crystal	space group	system	functional	remark	result	measured
Zr₂Ga	No. 140	-	PBE	doubtful: it includes the strain energy of another functional's geometry	formation energy -0.45 eV/atom	formation enthalpy -160.2 kJ/mol (powder, high-temperature direct synthesis calorimetry)
ThGa	No. 62	neutral interstitial N atom, 32-atom cell, Ga-rich	r²SCAN	-	formation energy -2.44 eV	-
ordered CuGa₀.₅Al₀.₅S₂	No. 82	substitutional Si impurity at the Al site, 1 in 4	PBE	-	calculated widest gap near the Fermi level 0.814 eV; calculated gap between filled and empty levels 0.000 eV	-
PdAuSn₈	No. 21	(0 1 0) surface plane, 11.5 Å film	revPBE	-	calculated band gap 0.00 eV	-
mitrofanovite Pt₃Te₄	-	(10-11) surface plane, 3.5 Å film	PBE	-	surface energy 0.41 J/m2	-
chalcopyrite BeSnAs₂	-	-	HSE06+D3(BJ)	-	calculated band gap 1.35 eV	-
rock-salt TlBr	Fm-3m	neutral H interstitial, 32-atom cell	PBE	-	net spin moment of the cell 1 μB; largest spin moment on one atom 0.117 μB	-
KLiTe	No. 129	substitutional Co impurity at the Li site, under +1.5% of biaxial strain in the (001) plane, 25% Co	LDA	-	net spin moment of the cell 2 μB; largest spin moment on one atom 1.631 μB	-
ordered AgGaSe₀.₅S₁.₅	No. 5	-	PBEsol	-	mean distance from S to its 4 nearest neighbours 2.395 Å; mean distance from Se to its 4 nearest neighbours 2.513 Å	-
marcasite-type NiAs₂	-	(1 0 0) surface plane, 11.7 Å film	r²SCAN	doubtful: it includes the strain energy of another functional's geometry	surface energy 1.33 J/m2	-
kyanite (Al₂SiO₅)	-	substitutional Sn impurity at the Al site (site 2 of 4), 1 in 8	PBE	-	lattice constant a 5.758 Å; lattice constant b 7.322 Å; lattice constant c 8.071 Å; mean distance from the doped site to its 6 nearest neighbours 2.189 Å; change in volume per atom 5.517 %	-
TaNb2N3	Cm	(010) surface, 8.8 Å film	PET-OMAD-S (machine-learned potential)	-	surface energy 2.91 J/m2	-
ordered In₀.₇₅Ga₀.₂₅P₀.₅As₀.₅	No. 156	neutral vacant In site (next to 4 P), 32-atom cell, from the pure elements	SevenNet-l3i5 (machine-learned potential)	-	formation energy 2.90 eV	-
Fe₂CoNi	No. 47	(1 1 0) surface plane, 8.1 Å film	r²SCAN	-	density of states within about 0.2 eV of the Fermi level 0.947 states/eV per atom; spin polarisation near the Fermi level -71.37 %; largest spin moment on one atom 2.992 μB	-
brucite-type H₂FeO₂	-	sheet, 2 layers	HSE03	doubtful	net magnetic moment 0.80 μB/atom	-
ordered Ge₀.₅Sn₂.₅N₄	No. 6	-	WC	doubtful: the gap is so narrow that the bands may be inverted	hole mass (harmonic mean over directions) 2.096 m_e	-